Computed values

ZrHfN$_{2}$F$_{2}$ (P$\bar{4}$m2) (+2% uniaxial deformation along [110]) was studied in GGA-PBEsol, where its lattice parameter a equals 3.655 Å, its c equals 5.110 Å, its ρ$_{calc}$ equals 8.167 g/cm3, its ⟨d$_{NN}$⟩ equals 2.222 Å, its shortest center-to-vertex distance in the N coordination polyhedron equals 2.229 Å and its longest N–neighbour distance in the first coordination sphere equals 2.231 Å.
hexagonal Ge$_{2}$Sb$_{2}$Te$_{5}$ (P$\bar{3}$m1) (-1.6% (0001) biaxial strain) was studied in rVV10, where its lattice parameter a equals 4.279 Å, its c equals 17.66 Å, its ρ$_{calc}$ equals 6.088 g/cm3, its ⟨d$_{NN}$⟩ equals 3.024 Å, its shortest center-to-vertex distance in the Te coordination polyhedron equals 3.013 Å and its longest Te–neighbour distance in the first coordination sphere equals 3.239 Å. As measured, unstrained Ge2Sb2Te5 (hexagonal, P-3m1) has a = 4.225, c = 17.239 Å. As measured, unstrained Ge2Sb2Te5 (trigonal, P-3m1) has a density of 6.35 g/cm³ (single crystal, X-ray density).
Within GGA-PBEsol, GaAlAs$_{2}$ (Cm) is found to have a lattice parameter a of 14.91 Å, a b lattice parameter of 4.015 Å, a c of 9.579 Å, a ρ$_{calc}$ of 4.451 g/cm3 and a ⟨d$_{NN}$⟩ of 2.459 Å.
Within GGA-PBEsol, greenockite (CdS) is found to have a lattice parameter a of 4.124 Å, a c of 6.710 Å, a ρ$_{calc}$ of 4.855 g/cm3, a ⟨d$_{NN}$⟩ of 2.521 Å and a shortest distance between cadmium and a neighbouring atom of 2.521 Å. Measurements on it find a = 4.135 Å (300 K) and a density of 4.8 g/cm³ (hexagonal).
Within GGA-PBE, beta-NaFeO2-type MgSiN$_{2}$ (+2% uniaxial deformation along [100]) is found to have a lattice parameter a of 5.415 Å, a b lattice parameter of 6.441 Å, a c of 5.018 Å, a ρ$_{calc}$ of 3.051 g/cm3, a ⟨d$_{NN}$⟩ of 1.839 Å and a shortest center-to-vertex distance in the N coordination polyhedron of 1.745 Å. In the lab, MgSiN2 (Pna21) shows a = 5.282, b = 6.459, c = 4.986 Å (293 K, powder XRD, on the paper's own axes). In the lab, unstrained MgSiN2 (Pna21) shows a density of 3140 kg/m³ (ceramic, 300 K).
Within GGA-PBEsol, Nb$_{4}$P$_{2}$O (P$\bar{6}$m2) (P = 4 GPa) is found to have a lattice parameter a of 3.451 Å, a c of 10.23 Å, a ρ$_{calc}$ of 7.075 g/cm3, a ⟨d$_{NN}$⟩ of 2.242 Å, a shortest center-to-vertex distance in the O coordination polyhedron of 1.992 Å and a longest O–neighbour distance in the first coordination sphere of 2.135 Å.
Within r2SCAN+D3(BJ), Mo$_{2}$S$_{3}$Se (P2$_{1}$/m) (-1.2% (001) biaxial strain) is found to have a lattice parameter a of 5.475 Å, a b lattice parameter of 3.163 Å, a c of 12.61 Å, a ρ$_{calc}$ of 5.582 g/cm3, a ⟨d$_{NN}$⟩ of 2.411 Å and a shortest center-to-vertex distance in the Se coordination polyhedron of 2.512 Å.
Within GGA-PBE, Nb2CrN3 (Immm) is found to have a lattice parameter a of 3.075 Å, a b lattice parameter of 4.320 Å, a c of 9.233 Å, a ρ$_{calc}$ of 7.579 g/cm3 and a ⟨d$_{NN}$⟩ of 2.122 Å.
WCoBa$_{2}$O$_{6}$ (Fm$\bar{3}$m) was studied in PBE+U, where its lattice parameter a equals 8.208 Å. When it is measured, a = 8.103 Å (diffraction).
Ni$_{3}$CoB$_{2}$ (Fmm2) was studied in GGA-PBE, where its lattice parameter a equals 4.236 Å, its b lattice parameter equals 7.038 Å, its c equals 7.043 Å, its ρ$_{calc}$ equals 8.119 g/cm3, its ⟨d$_{NN}$⟩ equals 2.124 Å and its shortest center-to-vertex distance in the B coordination polyhedron equals 2.118 Å.
Sn$_{4}$Ag$_{6}$CdLi$_{5}$ (Fmm2) (-1% uniaxial deformation along [001]) was studied in GGA-PBE, where its lattice parameter a equals 9.523 Å, its b lattice parameter equals 12.20 Å, its c equals 10.38 Å, its ρ$_{calc}$ equals 6.992 g/cm3, its ⟨d$_{NN}$⟩ equals 2.909 Å and its shortest center-to-vertex distance in the Ag coordination polyhedron equals 2.885 Å.
Within GGA-PBEsol, In$_{2}$Sc$_{2}$YN$_{5}$ (R3m) (+1% (0001) biaxial strain) is found to have a lattice parameter a of 3.327 Å, a c of 39.19 Å, a ρ$_{calc}$ of 6.343 g/cm3, a ⟨d$_{NN}$⟩ of 2.300 Å, a shortest center-to-vertex distance in the Sc coordination polyhedron of 2.259 Å and a longest Sc–neighbour distance in the first coordination sphere of 2.314 Å.
NbWSe4 (P-6m2) (-1.5% uniaxial strain along [1-100]) was studied in r2SCAN+rVV10, where its lattice parameter a equals 3.346 Å, its c equals 13.02 Å, its ρ$_{calc}$ equals 7.718 g/cm3, its ⟨d$_{NN}$⟩ equals 2.553 Å, its shortest center-to-vertex distance in the Se coordination polyhedron equals 2.534 Å and its longest Se–neighbour distance in the first coordination sphere equals 2.582 Å.
CdMgO$_{2}$ (P4/mmm) was studied in GGA-PBE, where its lattice parameter a equals 3.241 Å, its c equals 4.580 Å, its ρ$_{calc}$ equals 5.825 g/cm3 and its ⟨d$_{NN}$⟩ equals 2.290 Å.
Within GGA-PBEsol, Al$_{6}$Cu$_{3}$Pt (Pm) is found to have a lattice parameter a of 5.020 Å, a b lattice parameter of 4.152 Å, a c of 7.167 Å, a ρ$_{calc}$ of 6.088 g/cm3, a ⟨d$_{NN}$⟩ of 2.468 Å and an angle β between the conventional lattice vectors a and c of 90.33 °.
ZnHgSe$_{2}$ (R3m) (-2% (0001) biaxial strain) was studied in GGA-PBEsol, where its lattice parameter a equals 4.066 Å, its c equals 20.87 Å, its ρ$_{calc}$ equals 7.067 g/cm3, its ⟨d$_{NN}$⟩ equals 2.481 Å, its shortest center-to-vertex distance in the Zn coordination polyhedron equals 2.423 Å and its longest Zn–neighbour distance in the first coordination sphere equals 2.468 Å.
Within r²SCAN, AlNbTiC (P$\bar{6}$m2) is found to have a lattice parameter a of 3.069 Å, a c of 13.87 Å, a ρ$_{calc}$ of 5.276 g/cm3, a ⟨d$_{NN}$⟩ of 2.317 Å, a shortest center-to-vertex distance in the Nb coordination polyhedron of 2.194 Å and a longest Nb–neighbour distance in the first coordination sphere of 2.194 Å.
Within r²SCAN, Al$_{5}$P$_{4}$As (I$\bar{4}$) (+1.2% uniaxial deformation along [001]) is found to have a lattice parameter a of 8.683 Å, a c of 5.575 Å, a ρ$_{calc}$ of 2.637 g/cm3, a ⟨d$_{NN}$⟩ of 2.381 Å, a shortest center-to-vertex distance in the Al coordination polyhedron of 2.373 Å and a longest Al–neighbour distance in the first coordination sphere of 2.446 Å.
Cs2ClBr (P4/mmm) (+1.2% biaxial strain in the (001) plane) was studied in GGA-PBEsol, where its lattice parameter a equals 4.203 Å, its c equals 8.277 Å, its ρ$_{calc}$ equals 4.329 g/cm3, its ⟨d$_{NN}$⟩ equals 3.601 Å, its shortest center-to-vertex distance in the Cs coordination polyhedron equals 3.580 Å and its longest Cs–neighbour distance in the first coordination sphere equals 4.283 Å.
Within GGA-PBEsol, NiPtGeSi (Pmc2$_{1}$) (-1% (001) biaxial strain) is found to have a lattice parameter a of 3.481 Å, a b lattice parameter of 5.836 Å, a c of 5.468 Å, a ρ$_{calc}$ of 10.60 g/cm3, a ⟨d$_{NN}$⟩ of 2.334 Å and a shortest center-to-vertex distance in the Si coordination polyhedron of 2.322 Å.
A sheet of BiSbSeTe2 was studied in GGA-PBE, where its lattice parameter a equals 4.284 Å, its b lattice parameter equals 7.422 Å, its ⟨d$_{NN}$⟩ equals 2.972 Å and its thickness t measured between outermost atomic centres equals 7.530 Å.
Sn$_{3}$CuO$_{4}$ (P4mm) (+1% (001) biaxial strain) was studied in r2SCAN+rVV10, where its lattice parameter a equals 3.841 Å, its c equals 8.904 Å, its ρ$_{calc}$ equals 6.115 g/cm3, its ⟨d$_{NN}$⟩ equals 2.125 Å, its shortest center-to-vertex distance in the Cu coordination polyhedron equals 1.949 Å and its longest Cu–neighbour distance in the first coordination sphere equals 1.949 Å.
Within PBE+U, PtMnLi$_{2}$O$_{4}$ (P2/c) is found to have a lattice parameter a of 5.197 Å, a b lattice parameter of 6.248 Å, a c of 5.350 Å and an angle β between the conventional lattice vectors a and c of 109.1 °.
Within r²SCAN, HfNb2TiC4 (C2/m) (-0.5% biaxial strain in the (100) plane) is found to have a lattice parameter a of 10.56 Å, a b lattice parameter of 3.155 Å, a c of 5.463 Å, a ρ$_{calc}$ of 8.528 g/cm3, a ⟨d$_{NN}$⟩ of 2.211 Å and a shortest center-to-vertex distance in the Ti coordination polyhedron of 2.218 Å.